MACE-MPA-0 (machine-learned potential) run on NaAg3Li4S4 in P-43m finished: shear modulus (Hill average) = 15.60 GPa, Young's modulus (Hill average) = 41.88 GPa, elastic constant C11 = 68.33 GPa, elastic constant C12 = 32.35 GPa, elastic constant C44 = 14.18 GPa, Poisson's ratio (Hill average) = 0.343
PBE run on Zr2TiVC4 in Pmmm finished: volume = 11 Å³ per atom
PBE run on lead zirconate in P4mm finished: lowest optical phonon at the zone centre (negative if imaginary) = -51.31 cm⁻¹
PET-OMat-S (machine-learned potential) run on Hf2TiNiSi8 in Pm finished: volume = 15 Å³ per atom
LDA run on Pb3SnTi2O9 in Pmm2 finished: volume = 13 Å³ per atom
PBEsol run on ScGa3C3 in P-6m2 finished: volume = 14 Å³ per atom
PBE+U run on Sr4CrO6 in C2/c finished: net moment = 0.2 μB per atom
vdW-DF run on fluorite calcium fluoride finished: volume = 14 Å³ per atom [experiment: volume 13.59 Å³/atom (diffraction)]